Formula  Symmetry  Case  Method  Theoretical band gap [eV]  measured
SrSnF6  No. 166  -  RS-DDH  10.08  -
Ba4In2AlGaO10  Imm2  -  DFT-HSE06  3.17  -
In4NP3  No. 115  -  DFT-HSE06  0.60  -
Ca2GeO4  Pbam  on the lattice of Ca2SnO4  DFT-HSE06  3.95  -
InAl6N7  No. 160  -0.5% strain applied along the [0001] axis  HSE12s  2.70  -
CuGaCl4  No. 82  ε_biax = +1% in the (001) plane  LMBJ  2.70  -
LaSeCl  Pnma  -  DFT-HSE06  2.16  -
Sn3PbO8  Pm  -  OFR2  0.54  -
ordered Al2Se1.5S0.5Te  No. 5  -  DFT-HSE06  1.73  -
full-Heusler FeCo2Ga  -  ε_biax = +1.6% in the (001) plane  DFT-HSE06  0.00  unstrained FeCo2Ga (Fm-3m): band gap 0 eV (metallic, no gap)
chalcopyrite CuAlS2  I-42d  -3% biaxial strain in the (110) plane  DFT-HSE06  2.91  unstrained CuAlS2 (chalcopyrite, I-42d): band gap 3.49 eV
TiRhAs  No. 216  -  B1WC  1.76  -
ZrTiS4  P-3m1  -2.25% biaxial strain in the (0001) plane, other dimensions held  PBEsol0  1.51  -
Nb4Pt  No. 69  -  DFT-PBEsol  0.00  -
NbWMo3  No. 63  -  optB86b-vdW  0.00  -
alpha-quartz SiO2  P3221  -  SCAN+rVV10  6.55  band gap 9.0 eV (quartz, approximate)